We ran DFT (r2SCAN) on B2 ScIr (Pm-3m) and found that its net magnetization is 0.00 Bohr magnetons per atom.
When TlCuHfSe3 (Cmcm) is calculated with DFT (PBE), the average volume per atom is 24.4 Å3/atom.
When YRh2Sn (Fm-3m) is calculated with DFT (r2SCAN), the maximum local magnetic moment is 0.38 Bohr magnetons, the μ0M is 0.12 T, the spin polarization ratio at the Fermi energy (absolute value) is 18 % and the energetic preference for ferromagnetism over the lowest-lying alternative ordering is 10.9 meV per magnetic atom.
We ran r2SCAN+rVV10 on Mg2CrNbO6 (R3) and found that its average volume per atom is 10.3 Å3/atom.
When NpRh3 (Pm-3m) is calculated with DFT (PBE), the net magnetization is 0.36 Bohr magnetons per atom.
We ran DFT (r2SCAN) on Na2CrF6 (P4_2/mnm) (remark: the magnetic order is undecided) and found that its net magnetization is 0.22 Bohr magnetons per atom.
We ran hybrid DFT (HSE06) on Cs3Cu2Br5 (Cmcm) and found that its computed Eg is 3.59 eV.
We ran r2SCAN+U on MnV2O7 (P63/m) and found that its computed Eg is 2.51 eV.
When KGe3AsSe5 (P1) is calculated with DFT (r2SCAN), the average volume per atom is 28.2 Å3/atom.
We ran r2SCAN+rVV10 on Li3B2Cl9 (P2_1) and found that its average volume per atom is 21.4 Å3/atom.
We ran r2SCAN+rVV10 on ordered B2Te0.5Se2.5 (P1) and found that its net magnetization is 0.00 Bohr magnetons per atom.
We ran r2SCAN+U, with Eu²⁺ and U = 5 eV on EuAlH5 (P21) and found that its r2SCAN+U energy of the lowest unoccupied 4f state is 10.9 eV and its position of the highest occupied 4f level (r2SCAN+U) is 0.7 eV.
When Ti2In (I4/mmm) is calculated with DFT (r2SCAN), the maximum local magnetic moment is 0.76 Bohr magnetons, the μ0M is 0.00 T, the spin polarization ratio at the Fermi energy (absolute value) is 0.0 % and the energetic preference for ferromagnetism over the lowest-lying alternative ordering is -32 meV per magnetic atom.
We ran DFT (r2SCAN) on mercury chromium selenide (HgCr2Se4) (P6_3mc) and found that its density ρ is 6.60 g cm⁻³, its energy relative to competing phases is 61 meV atom⁻¹ and its cohesive energy of the solid is 3.15 eV/atom.
We ran DFT (PBE) on Sm3B4N (R-3m) and found that its density ρ is 7.66 g cm⁻³, its energy relative to competing phases is 127 meV atom⁻¹ and its DOS at the Fermi level is 0.33 per eV per atom.
We ran DFT (PBE) on PbTeS11 (P1) and found that its density ρ is 2.46 g cm⁻³, its energy relative to competing phases is 66 meV atom⁻¹ and its cohesive energy of the solid is 3.02 eV/atom.
When Na3CaCoFe3O8 (P1) is calculated with DFT (r2SCAN), the density ρ is 3.54 g cm⁻³, the energy relative to competing phases is 53 meV atom⁻¹ and the cohesive energy of the solid is 4.77 eV/atom.
When Sr2NiH5 (Pmn2_1) is calculated with hybrid DFT (HSE06), the ΔEf is -0.54 eV/atom.
We ran a learned potential, on a structure that the potential relaxed and DFT didn't on TlLaSe2 (P4/mmm) and found that its V_MLIP (MLIP-relaxed geometry, not DFT-relaxed) is 26.84 Å3/atom, its E_f (MLIP energy and geometry, not DFT-relaxed) is -1.428 eV/atom and its MLP-predicted formation energy with respect to competing phases for a structure relaxed by the MLP only, without DFT is 164 meV atom⁻¹.
We ran r2SCAN+rVV10 on Cs2Tl2Al3F13 (P2/m) and found that its ΔEf is -3.37 eV/atom.
We ran r2SCAN+rVV10 on NdSb (Fm-3m) and found that its density ρ is 6.81 g cm⁻³, its energy relative to competing phases is -264 meV atom⁻¹ and its DOS at the Fermi level is 0.12 per eV per atom.
We ran hybrid DFT (HSE06) on Sc2CF2 (P63mc) and found that its computed direct gap Eg^dir is 2.36 eV.
We ran DFT (r2SCAN) on strontium dicarbide-II and found that its net magnetization is 0.00 Bohr magnetons per atom.
When Cs2CaCoO4 (P2_1/m) is calculated with r2SCAN+U, the computed direct gap Eg^dir is 1.87 eV.
When Cs3Sr2H7 (I4/mmm) is calculated with DFT (PBE), the average volume per atom is 25.3 Å3/atom.
We ran DFT-LDA on Na2Mn3Cl8 (R-3m) (compare: mixture) and found that its LDA equilibrium volume is 21.82 Å3/atom, its LDA-calculated formation enthalpy ΔHf at 0 K is -1.305 eV/atom and its largest atomic magnetic moment in the local density approximation is 4.24 Bohr magnetons. When Na2Mn3Cl8 (R-3m) is measured, the volume is 24.19 Å³/atom (diffraction).
When LuGaO3 (R-3) is calculated with DFT (r2SCAN), the average volume per atom is 11.5 Å3/atom.
When calcium heptafluorotantalate (CaTaF7) (Imma) is calculated with r2SCAN, on the structure from HSE06, of the electrons alone, at long wavelengths, the refractive index from the r2SCAN meta-GGA is 1.305 and the birefringence calculated with r²SCAN is 0.017.
We ran r2SCAN+U on Mo3O(P2O7)2 (Pmmn) and found that its density ρ is 3.80 g cm⁻³ and its energy relative to competing phases is 115 meV atom⁻¹.
When BaYCuFeO5 (P4mm) is calculated with DFT (r2SCAN), the density ρ is 6.14 g cm⁻³, the energy relative to competing phases is -20 meV atom⁻¹ and the cohesive energy of the solid is 5.65 eV/atom.
When CrTiO3 (Cc) is calculated with r2SCAN+U (remark: the magnetic order is undecided), the maximum local magnetic moment is 2.37 Bohr magnetons, the μ0M is 0.46 T and the energetic preference for ferromagnetism over the lowest-lying alternative ordering is -39.2 meV per magnetic atom.
We ran r2SCAN+U on 2H-BaMnO3 (P63/mmc) and found that its average volume per atom is 13.7 Å3/atom. When it is measured, the volume is 13.54 Å³/atom (diffraction).